compound	space group	system	method	volume [Å³/atom]	measured
Al3VZr2	P4/mmm	-	r2SCAN	18	-
Li2PbTeO6	Pnn2	-	r2SCAN+rVV10	11	-
InClF2	C2221	-	r2SCAN	17	-
Zr7La8SrN16	P-1	-	r2SCAN	15	-
Zr2Hf2HgN3	P6_3/mmc	-	r2SCAN	14	-
TaMgLaCaO6	Pc	-	r2SCAN	12	-
Fe2Mn3GeSi2	Cmcm	-	r2SCAN	13	-
PtCo	Cmcm	-	r2SCAN	13	PtCo (P4/mmm): volume = 13.34 Å³/atom (diffraction)
CuPd6Fe	Fm-3m	-	r2SCAN	14	-
Bi7YLa7IO32	P1	spin-restricted	r2SCAN	15	-
HgBeTe2	I-42d	-	r2SCAN+rVV10	28	-
AuFe2	I4_1/amd	-	r2SCAN	14	-
RuLa5Ge3	Pnma	spin-restricted	r2SCAN	28	-
PtCs2Te3	Cmcm	-	r2SCAN+rVV10	41	-
Zr2ScKO2N2	R3m	-	r2SCAN	13	-
Ga4Pt3Cs	P4/mmm	-	r2SCAN+rVV10	22	-
ZnIn2P4S12	P2/c	-	r2SCAN+rVV10	22	-
GaAu2Mg	P6_3/mmc	-	r2SCAN	18	volume = 17.91 Å³/atom (297 K, diffraction)
Nb6Ca5NaO19	C2	-	r2SCAN	13	-
WFeN2	P6_3/mmc	-	r2SCAN	10	-
K2Ca5S2	P-3m1	-	r2SCAN+rVV10	38	-
PbS	Cmcm	-	HSE06+D3	25	PbS (Fm-3m): volume = 26.06 Å³/atom (250 K, diffraction)
Ag2S	P43212	-	r2SCAN	20	Ag2S (P21/c): volume = 18.95 Å³/atom (diffraction)
Pb3LiSiS4Br3	P6_3	-	HSE06	27	-